Simulation summary

- trigonal Bi4Sb2S3 (#164), (0001) in-plane biaxial strain of +1.5%: LDA calculated direct band gap 0.574 eV
- trigonal Sr2RaSe3 (#164), (11-20)-plane biaxial strain: +2%, cell clamped out of plane: r2SCAN ε(0) 12.3
- TlTeS (P1), +0.75% biaxial strain in the (001) plane: HSE06 calculated energy band gap 1.66 eV
- monoclinic B5P2AsBi2 (#5), under 5 GPa: r2SCAN calculated energy band gap 1.05 eV
- rhombohedral Mg6SeTe5 (#146): PBEsol bulk modulus B0 38 GPa
- TiMoC (R-3m), on the lattice of TiNbC: HISS calculated energy band gap 0.00 eV
- monoclinic MgLiCsO2 (#12): r2SCAN ΔHf -2.08 eV per atom
- orthorhombic ZnHg2BeTe4 (#25): r2SCAN0 calculated energy band gap 2.13 eV
- tetragonal AlYSi (#109): r2SCAN atomic volume 20.3 Å^3/atom; vs measured: AlYSi (Cmcm): volume 19.57 Å³/atom (diffraction)
- orthorhombic BiSbTe3 (#31): rVV10 CBM effective mass 0.10 mₑ
- PbCdBr2I2 (C2/m), +2.25% shear strain between [010] and [001]: r2SCAN+rVV10 calculated energy band gap 2.89 eV
- cubic double perovskite WMnSr2O6: PBEsol net magnetic moment μ 0.10 Bohr magnetons per atom
- tetragonal AlZrSc2C (#123): MACE-MPA-0 (machine-learned potential) VRH shear modulus G 81.41 GPa, VRH Young's modulus 194.2 GPa, elastic stiffness coefficient c11 198.6 GPa, elastic stiffness coefficient c12 52.62 GPa, elastic stiffness coefficient c13 55.04 GPa, elastic stiffness coefficient c33 225.8 GPa
- orthorhombic TaHfSi (#46): PET-OMat-S (machine-learned potential) ΔHf -0.62 eV per atom
- monoclinic GaAlIn2Se4 (#8): PET-OMAD-S+D3(BJ) (machine-learned potential) (remark: doubtful: it relaxed to a cell whose proportions differ from the given one's by over 8%) atomic volume 23.7 Å^3/atom
- tetragonal Ga2SiS (#122), uniaxial [100] strain of +2%, laterally clamped: r2SCAN+D4 ε(0) 14.1